## YTlSSe(11-20) surface in P63mc, 6.0 Å thin film
DFT-r2SCAN results
ionization energy: 4.51 eV

## Zr2TiN(100) surface in Immm, 9.9 Å thin film
DFT-PBEsol results
WF: 2.94 eV

## YbGa in Pm-3m
DFT-r2SCAN results
remark: doubtful: two programs disagree under PBEsol
electronic DOS in a window of about ±0.2 eV centered on the Fermi energy: 0.405 states/eV per atom
mean Fermi speed: 9.095 10⁵ m/s

## magnesium tin nitride in I-42d
DFT-r2SCAN results
calculated maximum bandgap in the neighbourhood of the Fermi energy: 1.509 eV
calculated E_LUMO − E_HOMO: 1.509 eV
experiment: MgSnN2 (alloy, Fm-3m): band gap = 2.3 eV

## MgRhZn(001) surface in I4/mmm, 20.4 Å thin film
DFT-PBEsol results
surface energy: 0.84 J/m²

## Ba2Al7Ge in P-4m2, neutral C in an interstitial position, supercell size: 40 atoms
DFT-r2SCAN results
maximum atomic displacement in the host lattice: 0.299 Å

## SrCaNb2O6 in I-42m
DFT-PBEsol results
volume: 12.6 Å3/atom

## NbMoCN in P-6m2, Sb atom occupying a Mo lattice site, on 1 of 8 sublattice sites
DFT-PBEsol results
electronic DOS in a window of about ±0.4 eV centered on the Fermi energy: 0.422 states/eV per atom

## Ta2WRu in Fm-3m
optB88-vdW results
remark: doubtful
electronic DOS in a window of about ±0.4 eV centered on the Fermi energy: 0.491 states/eV per atom

## MgPt6Ga in P4/mmm
DFT-HSE06 results
electronic DOS in a window of about ±0.4 eV centered on the Fermi energy: 0.520 states/eV per atom

## MgCdSSe(010) surface in Pm, 10.4 Å thin film
HSE12 results
calculated minimum vertical band gap: 3.406 eV

## ReO3-type scandium fluoride
DFT (LDA) results
polycrystalline longitudinal sound velocity: 7.838 km/s
polycrystalline shear wave velocity: 3.921 km/s
Debye temperature from elastic wave velocities: 524.3 K